With r2SCAN+rVV10, we obtain for Sc2SnTe (No. 166) a bulk modulus B of 65 GPa.

Calculations on Cs2HgGeTe4 (No. 15) with r2SCAN+rVV10 yield a bulk modulus B of 18 GPa.

Calculations on CoAl2 (No. 225) with PBEsol yield a bulk modulus B of 126 GPa.

Calculations on MgGa6Al5Nb3O24 (No. 8) with r2SCAN yield a bulk modulus B of 167 GPa.

With r2SCAN, we obtain for TiTaRe2 (No. 123) a bulk modulus B of 271 GPa.

With r2SCAN+rVV10, we obtain for ZrNbS4 (P-3m1) a bulk modulus B of 39 GPa.

With r2SCAN, we obtain for CaB3C (No. 127) a bulk modulus B of 185 GPa.

Calculations on Al6(C3H8N6)F20·2H2O (P1) with r2SCAN+rVV10 yield a bulk modulus B of 39 GPa.

Calculations on Rb8AuIn11 (No. 167) with r2SCAN yield a bulk modulus B of 13 GPa.

With r2SCAN, we obtain for NaBa2WO4N (No. 99) a bulk modulus B of 90 GPa.

With r2SCAN, we obtain for Ta6O (No. 12) a bulk modulus B of 231 GPa.

With r2SCAN, we obtain for Fe2Co (I4/mmm) a bulk modulus B of 196 GPa.

With r2SCAN, we obtain for LuBO3 (No. 63) a bulk modulus B of 187 GPa.

With r2SCAN, we obtain for Be2B2O5 (No. 9) a bulk modulus B of 209 GPa.

Calculations on Hf2Rh5PtB (Cm) with r2SCAN yield a bulk modulus B of 234 GPa.

Calculations on VSi2 (No. 68) with r2SCAN yield a bulk modulus B of 189 GPa. As measured, VSi2 (P6222) has a bulk modulus of 167.2 GPa (single crystal, Hill average of measured single-crystal elastic constants).

Calculations on K11In(PO4)4 (No. 1) with r2SCAN+rVV10 yield a bulk modulus B of 39 GPa.

Calculations on Mn2WSi (Fm-3m) with r2SCAN yield a bulk modulus B of 300 GPa.

Calculations on Sc6C2O2N (C2/m) with PBEsol yield a bulk modulus B of 154 GPa.

Calculations on NaFePO4 (No. 14) with r2SCAN+U yield a bulk modulus B of 48 GPa.

Calculations on Bi6ZrTe5 (No. 164) with r2SCAN+rVV10 yield a bulk modulus B of 30 GPa.

With r2SCAN, we obtain for BaSrHgSn (No. 38) a bulk modulus B of 28 GPa.

With r2SCAN+rVV10, we obtain for ordered MgTe0.5S0.5 (No. 33) a bulk modulus B of 49 GPa.

Calculations on MgCd2Sb6 (No. 98) with r2SCAN+rVV10 yield a bulk modulus B of 35 GPa.

Calculations on YAlN2 (P3121) with r2SCAN yield a bulk modulus B of 166 GPa.

Calculations on TaV3O8 (No. 71) with r2SCAN+U yield a bulk modulus B of 244 GPa.

With r2SCAN+U, we obtain for BaMn3O4 (Pmmm) a bulk modulus B of 124 GPa.

With r2SCAN, we obtain for Tl2Ba2Bi2Mg11F34 (No. 2) a bulk modulus B of 59 GPa.

With r2SCAN, we obtain for W2ReC3 (No. 194) a bulk modulus B of 412 GPa.

With r2SCAN+U, we obtain for Cs3MoO4 (No. 2) a bulk modulus B of 33 GPa.

With r2SCAN, we obtain for MgGeN2 (No. 26) a bulk modulus B of 162 GPa.

With r2SCAN+U, we obtain for Al19CrO30 (No. 1) a bulk modulus B of 255 GPa.